First-principles data

Q: What does r²SCAN+rVV10 give for Mn₂CAs₂O₂ (C2/m)?
A: The net spin moment is 0.00 μB/atom.

Task: estimate the DFT-PBEsol result for WNi₈ (I4/mmm).
Answer: elastic tensor component C33 331.4 GPa, elastic tensor component C44 148.8 GPa, ν_VRH 0.317, v_L (polycrystal) 5.902 km/s, isotropic aggregate V_S 3.055 km/s and Debye temperature from elastic constants 459.7 K

Task: estimate the DFT (r2SCAN) result for NbRu₂Al₃ (P4/mmm).
Answer: elastic tensor component C33 271.5 GPa, elastic tensor component C44 125.0 GPa, ν_VRH 0.261, v_L (polycrystal) 6.785 km/s, isotropic aggregate V_S 3.856 km/s and Debye temperature from elastic constants 524.6 K

Task: estimate the DFT (r2SCAN) result for Ni₂AuSn₄ (R3̄m).
Answer: formation enthalpy -0.19 eV atom⁻¹

Task: estimate the DFT-PBEsol result for VMnCo4Ga2 (R-3m).
Answer: atomic volume 11.4 A^3/atom

Q: What does PET-MAD-S 1.6+D3(BJ) (machine-learned potential) give for ZrSnS₂Se₂ (P3m1) (-2.4% biaxial strain in the (0001) plane)?
A: The atomic volume is 23.6 A^3/atom.

Task: estimate the DFT (r2SCAN) result for Hf2Fe3Ni4 (C2/m).
Answer: net spin moment 0.79 μB/atom

Task: estimate the hybrid DFT (HSE06) result for CsMg2I5 (C2).
Answer: atomic volume 48.6 A^3/atom

Measurements on unstrained MoGe2 (Pnma) find a volume of 15.65 Å³/atom (diffraction).
Task: estimate the WC result for β-molybdenum digermanide (+2.4% biaxial strain in the (100) plane).
Answer: atomic volume 15.4 A^3/atom

Task: estimate the DFT (LDA) result for Fe₃GaTl₂ (P4/mmm).
Answer: formation enthalpy 0.41 eV atom⁻¹

Task: estimate the DFT (r2SCAN) result for AuCu₃Sn₄ (P3̄m1).
Answer: a-axis length 4.197 Å, length of lattice vector c 10.31 Å, calculated density 9.110 g/cc, avg. NN distance r_NN 2.620 Å, minimum first-shell distance around Sn 2.703 Å and distance from tin to the furthest atom in its first coordination sphere 2.835 Å

Task: estimate the DFT-PBEsol result for Ca₂Ir₂Pb (Immm).
Answer: atomic volume 22.3 A^3/atom

Q: What does PET-OMat-S (machine-learned potential) give for BaIn (Pm3̄m)?
A: The formation enthalpy is -0.40 eV atom⁻¹.

Task: estimate the PET-OMat-S (machine-learned potential) result for Sr₂Mg₂ZnIn₃Si₄ (Cm) (remark: without LO-TO splitting).
Answer: highest-frequency Γ mode without LO–TO splitting 248 cm⁻¹

Task: estimate the DFT (LDA) result for VRu₃ (P6₃/mmc).
Answer: computed electronic band gap 0.00 eV

Task: estimate the hybrid DFT (HSE06) result for MoWB (P4/mbm).
Answer: elastic tensor component C33 558.9 GPa, elastic tensor component C44 170.8 GPa, ν_VRH 0.281, v_L (polycrystal) 6.553 km/s, isotropic aggregate V_S 3.618 km/s and Debye temperature from elastic constants 523.1 K

Task: estimate the DFT-PBEsol result for Sc₂Rh₄ZnPb (R3̄m) (remark: without LO-TO splitting).
Answer: highest-frequency Γ mode without LO–TO splitting 251 cm⁻¹

Task: estimate the DFT (r2SCAN) result for RaSb2O6 (P-31m).
Answer: atomic volume 16.4 A^3/atom

Task: estimate the RPA@PBEsol result for ZrRuCoAl (F4̄3m) (remark: doubtful: it includes the strain energy of another functional's geometry).
Answer: formation enthalpy -0.60 eV atom⁻¹

Q: What does DFT (r2SCAN) give for Ti₂Cr₂CN₃ (Cmm2) (+0.5% uniaxial strain along [001])?
A: The a-axis length is 4.216 Å, the unit-cell edge length b is 4.218 Å, the length of lattice vector c is 8.420 Å, the calculated density is 5.629 g/cc, the avg. NN distance r_NN is 2.056 Å and the minimum first-shell distance around Cr is 2.014 Å.

Q: What does DFT (LDA) give for ZrSiC2 (P-4m2)?
A: The computed electronic band gap is 0.00 eV.

Q: What does DFT (r2SCAN) give for GeSi7 (R-3m) (+2.4% biaxial strain in the (0001) plane)?
A: The N(E) within ~0.2 eV of E_F is 0.426 states/eV per atom, the E(ε) − E(0) is 12.66 meV atom⁻¹ and the mean in-plane stress σ_∥ (positive = tensile) is 3.748 GPa.

Task: estimate the DFT-PBEsol result for VMnCoPd (Pmmm) (on the lattice of VMnCoNi) (remark: doubtful).
Answer: N(E) within ~0.2 eV of E_F 0.686 states/eV per atom, average electron speed at the Fermi level 3.797 10⁵ m/s, spin polarisation near the Fermi level 1.57 %, highest spin magnetic moment among all atomic sites 1.565 μ_B, magneto-crystalline anisotropy energy per atom (positive values indicate an easy axis) -0.025 meV atom⁻¹ and uniaxial magnetocrystalline anisotropy constant K_u (positive for easy axis) -0.374 MJ/m³

Q: What does PET-OMAD-S (machine-learned potential) give for ordered Sr₀.₅Ca₀.₅Y₂O₄ (Amm2) (+2.4% biaxial strain in the (001) plane)?
A: The E(ε) − E(0) is 10.84 meV atom⁻¹ and the mean in-plane stress σ_∥ (positive = tensile) is 4.964 GPa.